Computed values

bridgmanite (MgSiO3) [Pnma] by PBEsol => lattice constant a 4.944 Å, lattice constant b 6.917 Å, lattice constant c 4.789 Å, density 4.072 g/cm³, mean distance to the nearest neighbour 1.839 Å, shortest distance between two atoms 1.789 Å; vs observed: a = 4.944, b = 6.915, c = 4.79 Å (single crystal, 297 K, single-crystal X-ray diffraction, on the paper's own axes), density 4.11 g/cm³ (orthorhombic perovskite, synthesized at high pressure)
zincblende indium(III) antimonide(110) surface, film 13.8 angstroms in thickness by PBEsol => electron affinity 4.00 eV; vs observed: electron affinity 4.59 eV (single crystal, (110) face, photoelectric threshold minus gap)
cubic CsKAgSbCl₆ [F4̄3m] by PW91 (remark: doubtful: it includes the strain energy of another functional's geometry) => energy of mixing from Cs2AgSbCl6 and K2AgSbCl6 in the Fm-3m structure 0.771 meV/atom
Ga₈Se₅Te₂S, 2D form by r²SCAN => ionization energy 5.90 eV
SiGe [R3m], under +2.4% of biaxial strain in the (0001) plane ({111} on the underlying cubic axes) by PBEsol => lattice constant a 8.044 Å, lattice constant c 9.536 Å
CuAl2-type Ta2Ni [I4/mcm], Zn substituting for Ni, 1 in 8 by PBEsol => density of states within about 0.4 eV of the Fermi level 0.907 states/eV per atom
tetragonal ordered Hf₀.₇₅Zr₀.₂₅O₂ [I4̄2m], neutral Hf interstitial, cell size N_atoms = 24 by PBEsol => largest shift of a host atom 0.280 Å
rhombohedral Li₂NbBiO₆(112̄0) surface [R3̄], film 5.3 angstroms in thickness by HSE06@PBE => ionization energy 7.99 eV
Sr2CoNiO5 [P4/mmm] by SevenNet-0 (machine-learned potential) => volume 12.8 Å³ per atom
monoclinic In₂Ga₂Al₂Sb₅As [Pm] by PBE (remark: doubtful: it includes the strain energy of another functional's geometry) => formation energy -0.15 eV per atom
Li2Cu2SeTe [P4mm], neutral Te-on-Se antisite, 24-atom cell by r²SCAN => calculated widest gap near the Fermi level 1.039 eV, calculated gap between filled and empty levels 1.039 eV
tetragonal ordered Sc₀.₅In₀.₅N [P4/nmm] by PBEsol => lattice constant a 3.228 Å, lattice constant c 9.139 Å